Simulation summary

α-gallium oxide by SevenNet-l3i5 (machine-learned potential) -> volume 10.1 A^3/atom [experiment: Ga2O3 (C2/m): volume 10.44 Å³/atom (273 K, diffraction)]
ordered Zr0.5Ti0.5O2 in I-4m2, biaxial ε∥ = +1%, (001) plane by PET-MAD-S 1.6 (machine-learned potential) -> volume 12.9 A^3/atom
ordered Hg0.5Zn0.5Se in C2/m, using the HgZnTe2 cell parameters by DFT-HSE06 -> computed direct gap Eg,dir 0.557 eV
WRuO4 in Cmmm, +2% biaxial strain in the (010) plane by DFT-PBEsol -> mean density of states in a window of roughly ±0.2 eV centred on EF 0.487 states/eV per atom, strain energy 16.72 meV per atom, average in-plane normal stress (+ tensile, − compressive) 12.23 GPa
Ga3PAs2 in Cm, +1.2% uniaxial strain along [001] by HSE06@PBE -> computed bandgap energy 1.24 eV
VOCl, sheet, -1.2% biaxial strain in its plane by DFT-PBEsol -> total magnetic moment per atom 0.67 μB/atom
Nb3W2Mo in P3m1, -0.8% uniaxial strain along [11-20] by optB88-vdW -> mean density of states in a window of roughly ±0.2 eV centred on EF 0.605 states/eV per atom, strain energy 0.662 meV per atom, σ_uniaxial (tensile > 0) -1.567 GPa
In3P2As in I-4m2 by DFT-PBE -> electron effective mass 0.03 m_e
lutetium tantalate in P-4m2 by DFT-PBE (remark: doubtful) -> formation enthalpy -3.01 eV atom⁻¹
Mg2PBr in R3m by PBE+D3(BJ) -> formation enthalpy -0.79 eV atom⁻¹
In2AlGaP3As in Pmm2, under an applied pressure of 3 GPa by DFT-PBE -> computed direct gap Eg,dir 1.081 eV
Ba2RuNbO6 in P4/mmm by r2SCAN+rVV10 -> mean density of states in a window of roughly ±0.2 eV centred on EF 0.189 states/eV per atom, spin polarization ratio near the Fermi energy -71.73 %, largest single-site spin moment (m_max) 0.900 Bohr magnetons
Ta5NbC6 in Cmmm by RPBE (remark: doubtful: it includes the strain energy of another functional's geometry) -> formation enthalpy -0.65 eV atom⁻¹
Ga4TeSeS2 in P3m1, +0.5% biaxial strain in the (0001) plane by rVV10 -> out-of-plane strain normal to (0001) -0.354 %
GeHf3O8 in Pmmm by DFT-PBE -> harmonic mean of the directional hole effective masses 2.126 m_e
In3GaTe2Se2, free-standing 2D crystal, uniaxial ΔL/L0 = -1% along the in-plane direction orthogonal to a shortest lattice vector by DFT-PBEsol -> electron effective mass 0.19 m_e
ordered InSe0.75S0.25 in P-6m2 by optB88-vdW (remark: doubtful: it includes the strain energy of another functional's geometry) -> total energy with respect to the P3m1 configuration with 17% unlike-atom pairs -0.095 meV per atom
Rb4SnO4 (rubidium tin oxide) in P-1 by WC -> electron effective mass 0.41 m_e
Pb4GeSn3 in Cm by MACE-MPA-0 (machine-learned potential) -> volume 37.4 A^3/atom
ScInGa2O6 (scandium indium gallium oxide) in R3 by SevenNet-0+D3(BJ) (machine-learned potential) -> volume 11.1 A^3/atom
ZnPb3O4 (zinc lead oxide) in P4mm by PBE+D3(BJ) -> electron effective mass 0.45 m_e
γ-CuTi-type TiAg, uniaxial ε_[100] = +1.5%, ε⊥ = 0 by EAM (force field) -> strain energy 1.772 meV per atom, σ_uniaxial (tensile > 0) 1.974 GPa
ZnPbPAs in P3m1 by MACE-MPA-0 (machine-learned potential) -> formation enthalpy 0.03 eV atom⁻¹
cubic Ba2BiSbO6 by r2SCAN+rVV10 -> computed bandgap energy 1.97 eV
ordered Hf0.5Zr0.5Se5, free-standing 2D crystal, biaxial in-plane strain ε = +1% by r2SCAN+SOC -> computed bandgap energy 0.17 eV
Sr6N2BiSb in Fm-3m by PET-OMAD-S (machine-learned potential) -> VRH shear modulus G 43.68 GPa, isotropic Young's modulus in the Voigt–Reuss–Hill (VRH) scheme 102.1 GPa, C11 113.0 GPa, C12 20.45 GPa, C44 42.02 GPa, ν_VRH 0.169
CSi11 in C2 by DFT-r2SCAN -> volume 18.1 A^3/atom
bismuth scandate in R3m by DFT-PBEsol (remark: doubtful: it includes the strain energy of another functional's geometry) -> energy relative to the R3c phase 46.22 meV per atom
rhombohedral barium titanate, biaxial ε∥ = +1.6%, (0001) plane by optB86b-vdW+U (remark: doubtful) -> strain energy 7.083 meV per atom, average in-plane normal stress (+ tensile, − compressive) 5.620 GPa
BaRbFe4As4 (barium rubidium iron arsenide) in Cmmm by DFT-PBE -> D(EF) 0.890 states/eV per atom, spin polarization ratio near the Fermi energy -63.91 %, largest single-site spin moment (m_max) 0.551 Bohr magnetons
SnSi2 (tin silicide) in I-4m2, biaxial ε∥ = -0.8%, (110) plane by PET-MAD-S 1.6 (machine-learned potential) -> volume 24.5 A^3/atom
Hf2Ti2CN3 in Cm, biaxial ε∥ = +0.8%, (001) plane by PET-MAD-S 1.6 (machine-learned potential) -> strain energy 2.281 meV per atom, average in-plane normal stress (+ tensile, − compressive) 4.071 GPa